PbGeCSi (space group P3m1) (-3.6% biaxial strain in the (0001) plane) was studied in GGA-PBEsol, where its theoretical band gap equals 0.00 eV. NaLaTi2O6 (space group Amm2) (on the lattice of NaLaHf2O6) was studied in HSEsol, where its theoretical smallest direct gap equals 4.331 eV. Within PBE+D3(BJ), inverse perovskite PbCa3O is found to have a V/N of 22.2 Å^3/atom. Experiment gives it a volume of 22.77 Å³/atom (diffraction). Within Stillinger-Weber (force field), zincblende ZnS (uniaxially strained by +2% along [111]) is found to have an energy relative to the unstrained structure of 1.532 meV atom⁻¹ and a uniaxial normal stress (compression negative) of 1.071 GPa. Within HSE, monoclinic ordered Hf0.5Zr0.25Ti0.25S2 (space group P2/m) (uniaxially strained by +1.5% along [010]) is found to have a theoretical band gap of 1.15 eV. Within PET-OMAD-S (machine-learned potential), Y2Ru3Ni (space group R-3m) (+3% biaxial strain in the (11-20) plane) is found to have an energy relative to the unstrained structure of 12.42 meV atom⁻¹ and a mean in-plane stress σ∥ (positive = tensile) of 4.214 GPa. WO2 (space group P63/mmc) was studied in HSE06@PBE, where its theoretical band gap equals 1.85 eV. Within MACE-MPA-0 (machine-learned potential), tetragonal Al2CoRu (space group P4mm) is found to have a G_VRH of 115.3 GPa, a Young's modulus (Voigt–Reuss–Hill average) of 286.9 GPa, a c11 of 319.2 GPa, a c12 of 119.4 GPa, a c13 of 114.6 GPa and a c33 of 344.8 GPa. hexagonal TaVC2 (space group P-6) ((11-20) biaxial strain, ε = +1.2%) was studied in GGA-PBE, where its V/N equals 11.1 Å^3/atom. Within DFT-LDA, monoclinic CuP2 (space group P21/c) (under +2.25% shear between [010] and [001]) is found to have a theoretical band gap of 0.77 eV. When unstrained CuP2 (P21/c) is measured, the band gap is 1.51 eV (optical absorption edge at room temperature). TaO2F (space group P4/mmm) was studied in HSE06@PBE, where its theoretical smallest direct gap equals 4.388 eV. Experimentally, TaO2F (perovskite-type with empty A site, Pm-3m) has a band gap of 4.1 eV (powder, diffuse reflectance). Within GGA-PBEsol, chalcopyrite SnCdSb2 ((001) biaxial strain, ε = -1.5%) is found to have a V/N of 33.5 Å^3/atom. Within r²SCAN, matlockite PbFCl is found to have a lowest optical-branch frequency at the BZ center (negative for an imaginary mode) of 42.74 cm-1, an average ε∞ of 4.288, a direction-averaged n(0) of 2.071 and a linear birefringence (e-ray index minus o-ray index) of -0.127. Experiment gives PbFCl (P4/nmm) a refractive index of 2.15 (single crystal, at 420 nm). Within PET-OMat-S (machine-learned potential), GaAlNP (space group P3m1) (+3% uniaxial strain along [0001], other dimensions held) is found to have a lowest optical-branch frequency at the BZ center (negative for an imaginary mode) of 128.6 cm-1. tetragonal ordered HgS0.6Se0.4 (space group I-4m2) was studied in GGA-PBEsol, where its V/N equals 26.7 Å^3/atom. rhombohedral PbSi4C5 (space group R3m) was studied in GGA-PBE, where its unit cell dimension a equals 3.218 Å, its unit-cell parameter c equals 40.00 Å, its density equals 5.272 g/cc, its ⟨dNN⟩ equals 1.915 Å, its d_min(C–first shell) equals 1.836 Å and its distance from carbon to the furthest atom in its first coordination sphere equals 1.959 Å. monoclinic Ge2SiN4 (space group Pm) (uniaxially strained by +1% along [010]) was studied in DFT-LDA (remark: doubtful), where its harmonic mean of the directional hole effective masses equals 1.251 mₑ. SnGeO2 (space group P4/nmm) was studied in rev-vdW-DF2, where its V/N equals 16.0 Å^3/atom. orthorhombic ordered Hf0.75Zr0.25O2 (space group Amm2) (at the lattice parameters of Hf3TiO8) was studied in r²SCAN (remark: doubtful), where its harmonic mean of the directional hole effective masses equals 1.221 mₑ. cubic TaPbO3 (space group Pm-3m) (pressure: 20 GPa) was studied in optB88-vdW, where its average DOS within approximately ±0.2 eV of the Fermi level equals 0.398 states/eV per atom. Within DFT-LDA, hexagonal ZrSeTe (space group P63mc) (at the lattice parameters of MoSeTe) is found to have an average DOS within approximately ±0.2 eV of the Fermi level of 0.902 states/eV per atom. trigonal ordered HfS0.5SeTe0.5 (space group P3m1) ((0001) biaxial strain, ε = -2.4%) was studied in GGA-PBEsol, where its average DOS within approximately ±0.2 eV of the Fermi level equals 0.245 states/eV per atom. Within DFT-LDA, orthorhombic GeSiCSn (space group Pmn21) (uniaxially strained by -1.5% along [100]) is found to have an average DOS within approximately ±0.2 eV of the Fermi level of 0.291 states/eV per atom. trigonal ordered In0.5Ga0.5As (space group P3m1) ((11-20) biaxial strain, ε = +0.75%) was studied in GGA-PBEsol, where its unit cell dimension a equals 4.165 Å, its unit-cell parameter c equals 6.902 Å, its density equals 5.389 g/cc, its ⟨dNN⟩ equals 2.518 Å, its d_min(In–first shell) equals 2.592 Å and its distance from indium to the furthest atom in its first coordination sphere equals 2.648 Å.